First-principles data

We ran r2SCAN+rVV10 on orthorhombic Y-Fe-In compound Y2Fe2In [#65] (-1.6% equibiaxial strain in (010)) and found that its volume per atom is 20.1 Å³ per atom. When tetragonal gallium bismuth antimonide (Ga2BiSb) [#115] (ordering with P-4m2 symmetry, 33% of pairs unlike) is calculated with DFT-LDA (remark: doubtful: it includes the strain energy of another functional's geometry), the configurational energy relative to the ordered P-4m2 structure containing 17% unlike pairs is 0.617 meV/atom. We ran r2SCAN-L on MnNi6Hg [P-6m2] and found that its net spin moment is 0.85 μ_B/atom. When BaMnBi2O8 [C2/m] is calculated with MACE-MPA-0 (machine-learned potential), the volume per atom is 17.1 Å³ per atom. When RuRh2In3 [I4/mmm] is calculated with WC, the electronic DOS in a window of about ±0.4 eV centered on the Fermi energy is 0.346 states/eV per atom. When hexagonal titanium selenide (TiSe2) [#194] is calculated with r2SCAN+D3(BJ), the calculated VBM–CBM gap is 0.00 eV. As measured, TiSe2 (1T, normal state (1x1x1), P-3m1) has a band gap of 0.08 eV (300 K, ARPES). We ran PET-OMat-S (machine-learned potential) on orthorhombic Mn-Fe-Ga compound MnFe5Ga6 [#71] (remark: not the ground state; without LO-TO splitting) and found that its highest optical phonon frequency at Γ is 258 cm⁻¹. When orthorhombic C6H2Br2N2O [#19] is calculated with GW (G₀W₀@PBEsol), the calculated VBM–CBM gap is 4.07 eV.